Calculated properties

At the PET-OMAD-S (machine-learned potential) level, ordered Ba0.5Sr0.5Al4 (P4/nmm, No. 129) (2 + 2 superlattice) shows a GH of 13.96 GPa and a polycrystalline Young's modulus (Hill) of 38.37 GPa.

At the SevenNet-l3i5 (machine-learned potential) level, ordered Ta0.5Nb0.5WMo (Aem2, No. 39) (2 + 2 superlattice) shows a GH of 56.77 GPa and a polycrystalline Young's modulus (Hill) of 158.4 GPa.

According to SevenNet-0 (machine-learned potential), CoNiAg2Cu4 (P4/mmm) (1 + 1 superlattice) (remark: not the ground state) has a GH of 26.89 GPa and a polycrystalline Young's modulus (Hill) of 75.27 GPa.

According to PET-OMat-S+D3(BJ) (machine-learned potential), zinc-blende GaAs (F-43m) has a GH of 39.25 GPa, a polycrystalline Young's modulus (Hill) of 98.36 GPa, an elastic constant C11 of 102.4 GPa, an elastic constant C12 of 48.41 GPa, an elastic constant C44 of 50.47 GPa and a Poisson's ratio (Hill) of 0.253. Experimentally, it has a shear modulus of 48.8 GPa (zincblende, isotropic polycrystal average), a Young's modulus of 117 GPa, a C11 of 118.8 GPa (zinc blende), a C12 of 53.2 GPa, a C44 of 59.4 GPa (at room temperature, on a single crystal) and a Poisson's ratio of 0.25.

At the SevenNet-0 (machine-learned potential) level, CdAlGaS4 (I-4, No. 82) (1 + 1 superlattice) shows a GH of 19.30 GPa, a polycrystalline Young's modulus (Hill) of 48.88 GPa, an elastic constant C11 of 49.94 GPa, an elastic constant C12 of 23.27 GPa, an elastic constant C13 of 28.67 GPa and an elastic constant C33 of 54.16 GPa.

At the MACE-MPA-0 (machine-learned potential) level, Cu2ScGaO4 (P-3m1) (1 + 1 superlattice) shows a GH of 45.51 GPa, a polycrystalline Young's modulus (Hill) of 122.3 GPa, a highest zone-center phonon frequency of the computed cell of 680.1 cm^-1, a Poisson's ratio (Hill) of 0.344, a vL (polycrystal) of 6.120 km s⁻¹ and a shear sound speed (polycrystalline) of 2.984 km s⁻¹.

At the PET-OMat-S (machine-learned potential) level, AgPb (P4/nmm, No. 129) (2 + 2 superlattice) shows a GH of 14.50 GPa, a polycrystalline Young's modulus (Hill) of 39.67 GPa, a Poisson's ratio (Hill) of 0.367, a vL (polycrystal) of 2.550 km s⁻¹, a shear sound speed (polycrystalline) of 1.167 km s⁻¹ and a θD from elastic constants of 134.7 K.

According to EAM (force field), Co2PdPtNi2 (P3m1, No. 156) (1 + 1 superlattice) has a GH of 57.03 GPa, a polycrystalline Young's modulus (Hill) of 154.2 GPa, an elastic constant C11 of 271.9 GPa, an elastic constant C12 of 138.8 GPa, an elastic constant C13 of 117.0 GPa and an elastic constant C33 of 275.6 GPa.

According to MACE-MPA-0 (machine-learned potential), ordered Ta0.5Nb0.5Re (C2/m, No. 12) has a GH of 123.5 GPa, a polycrystalline Young's modulus (Hill) of 328.2 GPa, a highest zone-center phonon frequency of the computed cell of 204.6 cm^-1, a Poisson's ratio (Hill) of 0.329, a vL (polycrystal) of 5.419 km s⁻¹ and a shear sound speed (polycrystalline) of 2.738 km s⁻¹.

At the MACE-MPA-0 (machine-learned potential) level, GdScO3 (P-3m1, No. 164) (2 + 2 superlattice) shows a GH of 31.75 GPa, a polycrystalline Young's modulus (Hill) of 88.95 GPa, an elastic constant C11 of 237.7 GPa, an elastic constant C12 of 149.0 GPa, an elastic constant C13 of 111.3 GPa and an elastic constant C33 of 167.6 GPa.

According to PET-OMat-S (machine-learned potential), ZrHf2PdSi4 (Pm, No. 6) has a GH of 50.00 GPa, a polycrystalline Young's modulus (Hill) of 132.2 GPa and a highest zone-center phonon frequency of the computed cell of 400.0 cm^-1.

According to MACE-MPA-0 (machine-learned potential), Sr2SeSO6 (Pm, No. 6) (1 + 1 superlattice) has a GH of 21.40 GPa, a polycrystalline Young's modulus (Hill) of 56.81 GPa, a highest zone-center phonon frequency of the computed cell of 869.5 cm^-1, a Poisson's ratio (Hill) of 0.327, a vL (polycrystal) of 4.516 km s⁻¹ and a shear sound speed (polycrystalline) of 2.288 km s⁻¹.

At the PET-OMAD-S (machine-learned potential) level, ZrPdSi2 (Pmn21, No. 31) shows a GH of 56.72 GPa, a polycrystalline Young's modulus (Hill) of 151.2 GPa and a highest zone-center phonon frequency of the computed cell of 367.9 cm^-1.

According to SevenNet-0+D3(BJ) (machine-learned potential), ordered Mg0.25Cd0.25Hg0.5Te (Pc, No. 7) (2 + 2 superlattice) has a GH of 7.74 GPa, a polycrystalline Young's modulus (Hill) of 21.77 GPa, a Poisson's ratio (Hill) of 0.407, a vL (polycrystal) of 2.796 km s⁻¹, a shear sound speed (polycrystalline) of 1.109 km s⁻¹ and a θD from elastic constants of 114.8 K.

At the SevenNet-0 (machine-learned potential) level, Sc4AlGaN6 (P4/mmm, No. 123) (1 + 1 superlattice) shows a GH of 129.4 GPa, a polycrystalline Young's modulus (Hill) of 328.2 GPa, a Poisson's ratio (Hill) of 0.268, a vL (polycrystal) of 9.379 km s⁻¹, a shear sound speed (polycrystalline) of 5.279 km s⁻¹ and a θD from elastic constants of 792.4 K.

According to SevenNet-0 (machine-learned potential), Mn2NiCuBiSb (P-4m2, No. 115) (2 + 2 superlattice) has a GH of 21.55 GPa, a polycrystalline Young's modulus (Hill) of 59.81 GPa, an elastic constant C11 of 119.8 GPa, an elastic constant C12 of 72.33 GPa, an elastic constant C13 of 74.87 GPa and an elastic constant C33 of 117.3 GPa.